[r²SCAN] HfMn2P2 (space group I4/mmm): a-axis lattice constant = 3.819 angstrom, c-axis lattice parameter = 8.839 angstrom, theoretical density = 9.022 g/cm³, mean NN distance = 2.333 angstrom, shortest nearest-neighbor distance = 2.186 angstrom
[r²SCAN] HfFeRhAl (space group F-43m), (110) surface, 4.3 Å film: DOS near EF (about ±0.2 eV) = 0.691 states/eV per atom, spin polarization near the Fermi level = -45.66 %, largest atomic spin magnetic moment = 2.262 μ_B
[BEEF-vdW] In6CuSb2 (space group P-62m), (10-10) surface plane, 13.6-Å-thick slab: electron work function = 4.2 eV
[AM05] Nb2Ba3NaO9 (space group P-3m1), fluorine substituting for oxygen (next to 2 Nb), site fraction 1/18: DOS near EF (about ±0.4 eV) = 0.448 states/eV per atom
[MS-B86bl] RbCs3C4O4 (space group Amm2) (remark: doubtful: the cell and its end members may not have kept one structure): E_mix (ref. CsCO and RbCO, both I4/mmm) = 4.286 meV/atom
[r²SCAN] Al2Hg4Cu2Te3Se5 (space group Pm): formation energy per atom = -0.4 eV per atom
[GGA-PBEsol] Cu2GeTe3 (space group Cc): DOS near EF (about ±0.4 eV) = 0.257 states/eV per atom
[HSE12s] AuTa (space group P4/mmm), (101) surface plane, 11.8-Å-thick slab: electron work function = 4.7 eV
[r²SCAN] Al4Nb2Y (space group I4/mmm), neutral antisite aluminum on the niobium sublattice, 28-atom supercell, elemental reference states: ΔEf = 0.6 eV
[TASK] Ti2CrTe4 (space group C2/m), (110) surface plane, 3.6-Å-thick slab: largest atomic spin magnetic moment = 4.074 μ_B
[HSE] Al7P6Sb (space group R3): calculated largest eigenvalue gap in the neighborhood of the Fermi level = 2.098 eV, calculated gap between the highest occupied and lowest unoccupied levels = 2.098 eV
[BEEF-vdW] Ta3Nb3W2C4 (space group P3m1), neutral Ta vacancy (site 2 of 3), 48-atom cell: DOS near EF (about ±0.4 eV) = 0.445 states/eV per atom
[r2SCAN+rVV10+SOC] W2Ti2C3 (space group R3m), niobium substituting for titanium (3-fold site), site fraction 1/8: DOS near EF (about ±0.4 eV) = 0.393 states/eV per atom
[DFT-LDA] TiVMoCo (space group P4mm), (110) surface, 10.6 Å film: DOS near EF (about ±0.2 eV) = 1.123 states/eV per atom
[HSE] CaInO2Cl (space group C2/m): formation energy per atom = -2.2 eV per atom
[HSE06+D3(BJ)] AgC4N3 (space group Ima2), indium substituting for silver, site fraction 1/4: calculated largest eigenvalue gap in the neighborhood of the Fermi level = 3.803 eV, calculated gap between the highest occupied and lowest unoccupied levels = 3.803 eV
[HLE17] CuCo3 (space group P-6m2): DOS near EF (about ±0.4 eV) = 0.815 states/eV per atom, spin polarization near the Fermi level = -73.83 %, largest atomic spin magnetic moment = 1.725 μ_B
[r2SCAN+D4] Zn3PBrI2 (space group Pm), gallium substituting for zinc (site 3 of 3), site fraction 1/12: total magnetization of the cell = 1 μ_B, largest atomic spin magnetic moment = 0.240 μ_B
[GGA-PBEsol] Zn2Ni6C (space group Fm-3m), (111) surface plane, 4.2-Å-thick slab: DOS near EF (about ±0.2 eV) = 0.872 states/eV per atom
[GAM] AuNiBaP (space group P4/nmm), (101) surface plane, 3.7-Å-thick slab: electron affinity (EA) = 4.0 eV
[PET-OMat-S (machine-learned potential)] BiIn2AgTe2 (space group I-4m2): atomic volume = 37 Å³/atom
[GGA-PBEsol] Mo3NiB3 (space group Cmcm), Nb substituting for Mo (15-fold site), 1 in 18: DOS near EF (about ±0.4 eV) = 0.377 states/eV per atom
[Stillinger-Weber (force field)] Hg3S2Se (space group P3m1): lowest optical-branch frequency at the BZ center (negative for an imaginary mode) = 42.12 1/cm
[r²SCAN] Ni9Si2Sb (space group P4/mmm), neutral Sb-on-Si antisite, 48-atom cell (remark: doubtful: the average over energy may be far from the value at the Fermi level itself, and can even change the other way): DOS near EF (about ±0.4 eV) = 0.587 states/eV per atom
[GGA-PBEsol] V2ZrO7 (space group Pa-3), yttrium substituting for zirconium, site fraction 1/4: total magnetization of the cell = 1 μ_B, largest atomic spin magnetic moment = 0.048 μ_B
[r²SCAN] Mo3V3Si2 (space group R32): DOS near EF (about ±0.2 eV) = 0.392 states/eV per atom
[GGA-PBEsol] Al2CoMn2B2 (space group Cmmm): compression modulus = 220 GPa
[PET-OMat-S (machine-learned potential)] rutile CrO2 (space group P42/mnm): atomic volume = 10 Å³/atom; vs experimental value: volume = 9.50 Å³/atom (diffraction)
[r2SCAN+SOC] AlZnAg2Y4 (space group R-3m), (10-10) surface plane, 5.8-Å-thick slab (remark: doubtful: it includes the strain energy of another functional's geometry): surface formation energy = 1.2 J m⁻²
[DFT-LDA] MgTe (space group Cmc21): Debye temperature from elastic wave velocities = 185.3 K
[r2SCAN+D3(BJ)] ZnHg5S6 (space group P3m1), silver substituting for mercury (site 2 of 5), site fraction 1/20 (remark: doubtful: the moment doesn't fit the electron count, so bands are partly filled on this k-mesh): total magnetization of the cell = 0.550 μ_B, largest atomic spin magnetic moment = 0.077 μ_B
[DFT-LDA] β-Mn-type Al2Mo3C, cobalt substituting for molybdenum, site fraction 1/12: DOS near EF (about ±0.4 eV) = 0.645 states/eV per atom